r²SCAN+U predicts that ilmenite NiTiO3 (R-3) has a net magnetic moment μ of 0.00 Bohr magnetons per atom. Experiment gives it a saturation moment per atom of 0.446 μB (in a saturating field, 1.5 K, pulsed-field magnetisation).